First-principles data

* Mg5Au (space group R32), neutral Au-on-Mg antisite (next to 3 Au and 9 Mg), 24-atom cell, Mg-rich: r²SCAN+rVV10 (remark: doubtful: it includes the strain energy of another functional's geometry) E_form 0.1 eV
* FeCo3B2 (space group Fmm2, no. 42), (110)-oriented surface, 5.5 Å thick: GGA-PBE E_surf 2.6 J/m^2
* Ta2WCo9 (space group R3m, no. 160): GGA-PBEsol ΔHf -0.2 eV/atom
* Li3Ag (space group Fm-3m, no. 225): optB88-vdW electronic DOS in a window of about ±0.4 eV centered on the Fermi energy 0.349 states/eV per atom
* Ti3VSi8 (space group C222, no. 21), hafnium-for-titanium substitution (Hf_Ti) (site 2 of 2), substitution level 1/6: rev-vdW-DF2 (remark: doubtful: it includes the strain energy of another functional's geometry) substitution energy E_sub 0.3 eV
* Zr4C3N (space group R-3m, no. 166), neutral nitrogen antisite on the carbon site (NC) (site 1 of 2), calculated in a cell of 32 atoms: GGA-PBEsol electronic DOS in a window of about ±0.4 eV centered on the Fermi energy 0.203 states/eV per atom
* BiSbTe3 (space group R3m, no. 160): PBE+D3(BJ) ΔHf -0.2 eV/atom
* niobium(IV) selenide (space group P6_3/mmc, no. 194): PBE+D3(BJ) electronic DOS in a window of about ±0.4 eV centered on the Fermi energy 0.593 states/eV per atom
* GaBP2 (space group P3m1, no. 156), (11-20)-oriented surface, 3.5 Å thick: GGA-PBEsol mean nearest-neighbor separation 1.972 Å, height difference between the highest and lowest nuclei in the film 2.446 Å, minimum interatomic distance 1.862 Å
* Sn2Si3C4Ge (space group R3m, no. 160): GGA-PBEsol a-axis length 3.402 Å, lattice parameter c 43.01 Å, volumetric mass density 5.111 g/cm^3, mean nearest-neighbor separation 2.019 Å, minimum interatomic distance 1.853 Å
* Sn2SSe3 (space group Pm): HSE06@PBE theoretical energy gap 1.2 eV
* RuAl2Co (space group Fm-3m, no. 225), (110)-oriented surface, 8.2 Å thick: GGA-PBEsol mean nearest-neighbor separation 2.486 Å, height difference between the highest and lowest nuclei in the film 6.224 Å, minimum interatomic distance 2.452 Å
* PdPtTe2 (space group P21/m): PET-OMat-S (machine-learned potential) lowest ω_opt(Γ) (< 0 if imaginary) 51.45 1/cm
* ThCu2Si2 (space group I4/mmm, no. 139), (100)-oriented surface, 6.1 Å thick: r2SCAN meta-GGA E_vac − EF 4.2 eV
* Li2TaNbO6 (space group C2): LAK average electron effective mass 2.53 m₀
* ZrP2 (space group Pnma): GGA-PBEsol electronic DOS in a window of about ±0.4 eV centered on the Fermi energy 0.187 states/eV per atom
* CdSn3O4 (space group Amm2, no. 38), 2D sheet, 1 ML: PBE+D3(BJ) (remark: doubtful) E_vac − E_VBM 5.1 eV
* Al2Ge2O7 (space group C2/c, no. 15): GGA-PBEsol cell volume per atom 12 Å³/atom [experiment: volume 11.39 Å³/atom (diffraction)]
* hafnium(IV) oxide (space group Pca2_1, no. 29), (100)-oriented surface, 5.2 Å thick: GGA-PBE theoretical smallest valence-to-conduction band gap at the same k-point 4.105 eV [experiment: bulk HfO2 (monoclinic, P21/c): smallest direct gap 5.61 eV (powder, 300 K, diffuse reflectance)]
* InGaS2 (space group P-3m1), sheet, 2 layers: HSE06@PBE electron affinity χ 4.3 eV
* ordered Mg2Si0.75Ge0.25 (space group Pm-3m, no. 221): PET-MAD-S 1.6 (machine-learned potential) modulus of rigidity (Hill average) 48.64 GPa, Young's modulus E in the Hill approximation 114.8 GPa, Γ-point frequency of the computational cell's topmost phonon branch 341.5 1/cm, mixing energy relative to Mg2Ge and Mg2Si in the Fm-3m structure -0.268 meV per atom, Poisson's ratio from the Hill-averaged bulk and shear moduli 0.180, polycrystalline longitudinal sound velocity 7.373 km/s
* gallium monosulfide (space group R-3m, no. 166), neutral sulfur self-interstitial (S_i), calculated in a cell of 28 atoms: PBE+D3(BJ) largest displacement of a host atom 1.216 Å
* ZrTi2SnS8 (space group C2/m), Cl substituting for S (site 4 of 4), 12.5% Cl: r²SCAN+rVV10 electronic DOS in a window of about ±0.4 eV centered on the Fermi energy 0.275 states/eV per atom
* Al2H3P3O9 (space group P6_3/m, no. 176), chlorine-for-oxygen substitution (ClO) (2-fold site), substitution level 1/18: GGA-PBE lattice parameter c 7.295 Å, mean dopant–nearest-neighbour distance 2.333 Å, relative change in volume per atom 5.816 %
* MoSTe (space group P-3m1, no. 164), phosphorus-for-sulfur substitution (PS), biaxially strained by -0.8% in the ordered crystal's own (0001) plane, 1 out of 8: PBE+D3(BJ) substitution energy E_sub 1.4 eV
* diantimony trisulfide (space group R-3m, no. 166), 2D sheet, 2-layer slab: PBE+D3(BJ) cleavage energy 0.4 J/m^2
* PtNiSi2 (space group P4mm, no. 99): vdW-DF2 electronic DOS in a window of about ±0.2 eV centered on the Fermi energy 0.253 states/eV per atom
* SrPd2Ge2 (space group I4/mmm), neutral Pd-on-Ge antisite, 25-atom cell, from the pure elements: GGA-PBE E_form 0.5 eV
* ordered Al0.25In0.75As (space group P-43m, no. 215): GGA-PBE ΔHf -0.3 eV/atom
* TiMoN2 (space group P3m1, no. 156): r2SCAN meta-GGA electronic DOS in a window of about ±0.4 eV centered on the Fermi energy 0.415 states/eV per atom, spin polarization near the Fermi level -8.89 %, largest local spin magnetic moment μ_spin 0.486 μ_B
* triiron carbide (space group Pnma, no. 62), boron-for-carbon substitution (BC), dopant: B, 25%: r2SCAN meta-GGA electronic DOS in a window of about ±0.4 eV centered on the Fermi energy 0.546 states/eV per atom, spin polarization near the Fermi level -40.35 %, total spin magnetic moment of the cell 28.11 μ_B, largest local spin magnetic moment μ_spin 2.637 μ_B
* ordered Ga0.5Al0.5P (space group P3m1, no. 156), (11-20)-oriented surface, 3.8 Å thick: PET-MAD-S 1.6 (machine-learned potential) E_surf 0.7 J/m^2